According to PBEsol, Sr2Au2InAg (#1) has an atomic volume of 24.9 Å³/atom. According to optB88-vdW, CaPtN (#123) has an E_f of -1.06 eV/atom. At the PBEsol level, GeSi5C2 (#25) shows a lowest ω_opt(Γ) (< 0 if imaginary) of 83.25 cm-1. According to PET-OMat-S (machine-learned potential), MnSi2 (#123) has an E_f of -0.34 eV/atom. According to r2SCAN, sellaite (MgF2) has a mean clamped-ion dielectric constant of 1.951, an isotropically averaged refractive index n(λ → ∞) of 1.397 and a birefringence (ne − no) of 0.013. As measured, it has an electronic permittivity of 1.9 (rutile), a refractive index of 1.38 (approximate) and a size of the birefringence of 0.012 (single crystal, at 589.3 nm). According to PBEsol, Hg3Se2Te (#156) has a B0 of 47 GPa. According to r2SCAN, La2Sn2S3OCl2 (#6) (lattice fixed to that of La2Pb2S3OCl2) has a lowest ω_opt(Γ) (< 0 if imaginary) of 31.91 cm-1, a mean clamped-ion dielectric constant of 4.554 and an isotropically averaged refractive index n(λ → ∞) of 2.134. At the r2SCAN level, In4Ga3P3As4 (#160) (under uniaxial strain of -1.5% in the [0001] direction) shows an average strain perpendicular to the loading direction of 0.342 %. At the optB88-vdW level, tulameenite (FePt2Cu) shows a near-Fermi-level density of states (DOS, window half-width ≈ 0.2 eV) of 0.655 states/eV per atom, a Fermi velocity averaged over the Fermi surface of 4.934 10⁵ m/s, a spin polarisation near the Fermi level of -29.17 % and a largest local magnetic moment (spin contribution) of 2.926 μ_B. According to PBEsol, Li3P (#223) has a unit cell dimension a of 4.718 angstrom, a mass density of 1.638 g cm⁻³ and a ⟨dNN⟩ of 2.429 angstrom. Experimentally, Li3P (hexagonal, P63/mmc) has a density of 1.44 g/cm³ (calculated from X-ray cell). At the HSE06 level, Pd2CuIn (#123) shows an E_f of -0.57 eV/atom. At the HSE06 level, Mg2RhAl3 (#166) shows a near-Fermi-level density of states (DOS, window half-width ≈ 0.2 eV) of 0.271 states/eV per atom. At the r2SCAN+SOC level, Hf4PtPd (#123) (under uniaxial strain of -2.4% in the [001] direction) shows a near-Fermi-level density of states (DOS, window half-width ≈ 0.2 eV) of 0.506 states/eV per atom, an elastic strain energy of 3.658 meV per atom and a uniaxial stress σ (positive in tension) of -2.417 GPa. At the HSE06 level, CuCdGaS3 (#8) (-3% isotropic strain within the (001) plane) shows a computed Eg of 1.48 eV. At the PBEsol level, KAg3ZrSe4 (P-43m) shows an εs of 6.7. According to PBEsol, Ga3AlAsN3 (#6) has an atomic volume of 13.7 Å³/atom. At the HLE17 level, NaCl-type SrTe shows a computed smallest valence-to-conduction band gap at the same k-point of 3.278 eV. Experiment gives SrTe (Fm-3m) a smallest direct gap of 3.6 eV (optical spectroscopy). According to PBEsol, HgBiP (P3m1) (remark: doubtful) has a Fermi velocity averaged over the Fermi surface of 8.342 10⁵ m/s. According to r2SCAN+rVV10, MnAg2AuS4 (#121) (+0.5% isotropic strain within the (001) plane) has a near-Fermi-level density of states (DOS, window half-width ≈ 0.2 eV) of 0.475 states/eV per atom, a spin polarisation near the Fermi level of 50.65 %, a largest local magnetic moment (spin contribution) of 3.002 μ_B, an elastic strain energy of 0.075 meV per atom and an average in-plane stress (tensile positive) of 0.113 GPa. At the SG4 level, Ru2GaAl (P4/mmm) shows an atomic volume of 13.3 Å³/atom. At the PET-OMat-S (machine-learned potential) level, YCuNiGe2 (#119) shows an E_f of -0.60 eV/atom. According to PBEsol, MoGeSi (#44) (lattice fixed to that of TiGeSi) has an electrical resistivity at 300 K of 62.3 μΩ cm. According to r2SCAN, ScMg2Sb (#123) has an electrical resistivity at 300 K of 18.3 μΩ cm. According to LDA, MgBeSn2P2As2 (#1) (remark: doubtful: it includes the strain energy of another functional's geometry) has a mixing energy relative to BeSnPAs and MgSnPAs in the Cc structure of 17.90 meV per atom. According to r2SCAN, Ra2ScBiO6 (Fm-3m) has an E_f of -2.60 eV/atom. At the MACE-MPA-0 (machine-learned potential) level, LaPd2Ga (#194) shows an atomic volume of 21.1 Å³/atom. According to SevenNet-l3i5 (machine-learned potential), RbNaAg4Au2S4 (#12) has an E_f of -0.37 eV/atom. At the PET-MAD-S 1.6 (machine-learned potential) level, Zr3Ru (#71) shows an atomic volume of 20.2 Å³/atom. At the vdW-DF3-opt2 level, WMo (#146) shows a near-Fermi-level density of states (DOS, window half-width ≈ 0.2 eV) of 0.439 states/eV per atom. According to SevenNet-l3i5 (machine-learned potential), Pd5Mn (#65) (remark: without LO-TO splitting) has a highest optical phonon frequency at Γ of 204 cm-1. At the PBEsol level, Si7C (#38) (+3.38% shear, axes [100] and [001]) (remark: without LO-TO splitting) shows a highest optical phonon frequency at Γ of 628 cm-1. At the rVV10 level, ScAlCl6 (#5) (lattice fixed to that of YAlCl6) (remark: without LO-TO splitting) shows a highest optical phonon frequency at Γ of 353 cm-1.